{"formula": "Heusler ZrAu2In", "sg": "Fm-3m, cubic", "xc": "HISS", "cell volume per atom [Å³/atom]": 19.2, "experiment": "volume 19.05 Å³/atom (diffraction)"}
{"formula": "VTiRh6", "sg": "P4/mmm", "xc": "PET-MAD-S 1.6 (machine-learned potential)", "lowest optical-branch frequency at the BZ center (negative for an imaginary mode) [cm^-1]": 106.3}
{"formula": "yttrium indium oxide", "sg": "Pna2_1, orthorhombic", "case": "constrained to the BiInO3 lattice", "xc": "r2SCAN meta-GGA", "⟨d_NN⟩ [Å]": 2.210, "average distance from the Y site to its 6 nearest neighbors [Å]": 2.366}
{"formula": "ZrRhAs", "sg": "F-43m", "xc": "SCAN", "E_f [eV/atom]": -1.21}
{"formula": "BaSr2Zn3O6", "sg": "C2", "case": "at 3 GPa", "xc": "rigid-ion Morse (force field)", "cell volume per atom [Å³/atom]": 15.3}
{"formula": "Sc-Ru-Co-In compound ScRuCoIn", "sg": "F-43m, cubic", "xc": "HSE06 hybrid DFT", "calculated bandgap energy [eV]": 0.00}
{"formula": "CsKZn2P2", "sg": "P-3m1", "xc": "DFT (PBEsol)", "cell volume per atom [Å³/atom]": 25.3}
{"formula": "Ti4CP2N", "sg": "P-3m1, trigonal", "xc": "DFT (PBEsol)", "remark": "without LO-TO splitting", "highest phonon wavenumber at q = 0 (without LO–TO splitting) [cm^-1]": 602}
{"formula": "BaLa2Mn", "sg": "R3m", "xc": "MACE-MPA-0 (machine-learned potential)", "E_f [eV/atom]": 0.28}
{"formula": "Ba2Ca2Sb2O", "sg": "I4/mmm", "xc": "HSE06 hybrid DFT", "calculated bandgap energy [eV]": 1.02}
{"formula": "gallium aluminum nitride (Ga3AlN4)", "sg": "P3m1, trigonal", "case": "+2.4% equibiaxial strain in (0001)", "xc": "GFN1-xTB (tight binding)", "cell volume per atom [Å³/atom]": 13.3}
{"formula": "lutetium bismuth oxide (LuBiO3)", "sg": "R-3, rhombohedral", "case": "under 8 GPa pressure", "xc": "optB88-vdW", "cell volume per atom [Å³/atom]": 14.3}
{"formula": "scandium indium nitride (Sc2InN3)", "sg": "P-3m1, trigonal", "case": "under 8 GPa pressure", "xc": "HSE06 hybrid DFT", "calculated minimum direct energy gap [eV]": 3.317}
{"formula": "Ti-Pd-Al compound Ti2PdAl3", "sg": "R-3m, rhombohedral", "case": "constrained to the Zr2PdAl3 lattice", "xc": "r2SCAN meta-GGA", "⟨d_NN⟩ [Å]": 2.753, "average distance from the Ti site to its 16 nearest neighbors [Å]": 3.131}
{"formula": "Zr-Ag compound Zr3Ag", "sg": "Pm-3n, cubic", "xc": "DFT-LDA", "remark": "doubtful: it includes the strain energy of another functional's geometry", "E_f [eV/atom]": -0.07}
{"formula": "LaLuCu2O2Se2", "sg": "P4mm, tetragonal", "case": "under uniaxial strain of -0.8% in the [100] direction", "xc": "PET-MAD-S 1.6 (machine-learned potential)", "energy relative to the unstrained structure [meV atom⁻¹]": 0.415, "σ (uniaxial, tension positive) [GPa]": -1.019}
{"formula": "Mg2GaSn", "sg": "I4/mmm", "xc": "r2SCAN meta-GGA", "cell volume per atom [Å³/atom]": 21.0}
{"formula": "TiGeSi2O8", "sg": "Immm, orthorhombic", "case": "-0.8% equibiaxial strain in (001)", "xc": "r2SCAN+D3(BJ)", "energy relative to the unstrained structure [meV atom⁻¹]": 2.976, "average in-plane normal stress (+ tensile, − compressive) [GPa]": -6.924}
{"formula": "AgTl4AlSe8", "sg": "P-42m", "xc": "SevenNet-l3i5 (machine-learned potential)", "lowest optical-branch frequency at the BZ center (negative for an imaginary mode) [cm^-1]": 26.26}
{"formula": "La-Hg-Al compound LaHg3Al", "sg": "I4mm, tetragonal", "case": "+1% equibiaxial strain in (001)", "xc": "DFT (PBEsol)", "cell volume per atom [Å³/atom]": 23.6}
{"formula": "Cs4AuCuAs2", "sg": "C2/m", "case": "at 8 GPa", "xc": "r2SCAN meta-GGA", "lowest optical-branch frequency at the BZ center (negative for an imaginary mode) [cm^-1]": 57.80}
{"formula": "magnesium nitride", "sg": "P6_3/mmc, hexagonal", "xc": "r2SCAN meta-GGA", "remark": "without LO-TO splitting", "highest phonon wavenumber at q = 0 (without LO–TO splitting) [cm^-1]": 695}
{"formula": "Mo-Nb-Al compound MoNbAl6", "sg": "Cmmm, orthorhombic", "xc": "r2SCAN meta-GGA", "mass density [g/cm3]": 4.756, "⟨d_NN⟩ [Å]": 2.687, "lattice parameter a [Å]": 5.382, "unit cell dimension b [Å]": 8.451, "lattice parameter c [Å]": 5.385, "average distance from the Mo site to its 12 nearest neighbors [Å]": 2.792}
{"formula": "Be2GeTiP4", "sg": "I-4", "case": "on the lattice of Be2GeSiP4", "xc": "DFT (PBEsol)", "calculated bandgap energy [eV]": 0.46}
{"formula": "AgInSb", "sg": "Fmmm", "xc": "MACE-MPA-0 (machine-learned potential)", "cell volume per atom [Å³/atom]": 24.4}
{"formula": "cesium calcium magnesium antimonide (Cs2CaMgSb2)", "sg": "P-4m2, tetragonal", "xc": "DFT (PBEsol)", "B_0 [GPa]": 19}
{"formula": "strontium aluminum fluoride (SrAlF6)", "sg": "Fm-3m, cubic", "xc": "WC", "lowest optical-branch frequency at the BZ center (negative for an imaginary mode) [cm^-1]": 19.42}
{"formula": "Pb4SSe2Te", "sg": "P2/m", "case": "-0.8% biaxial strain in the (001) plane", "xc": "DFT (PBEsol)", "energy relative to the unstrained structure [meV atom⁻¹]": 0.681, "average in-plane normal stress (+ tensile, − compressive) [GPa]": -0.507}
{"formula": "rock salt cadmium sulfide", "sg": "Fm-3m, cubic", "case": "under uniaxial strain of -0.5% in the [110] direction", "xc": "HSE06 hybrid DFT", "calculated bandgap energy [eV]": 1.20, "experiment": "unstrained CdS (wurtzite, P63mc): band gap 2.41 eV (direct)"}
{"formula": "MgZn5S3Se3", "sg": "P3m1, trigonal", "case": "(0001) plane strained biaxially by +2.4%, remaining dimensions unchanged", "xc": "r2SCAN meta-GGA", "⟨d_NN⟩ [Å]": 2.408, "minimum first-shell distance around Mg [Å]": 2.459, "maximum first-shell bond length around magnesium [Å]": 2.616}
{"formula": "aluminum nitride", "sg": "R3m, rhombohedral", "xc": "DFT (PBEsol)", "calculated minimum direct energy gap [eV]": 4.070, "experiment": "AlN (F-43m): smallest direct gap 5.93 eV (film, spectroscopic ellipsometry)"}
{"formula": "Co-Hf-Ga compound Co4HfGa3", "sg": "Im-3m, cubic", "xc": "HSE12", "remark": "doubtful", "cell volume per atom [Å³/atom]": 14.3}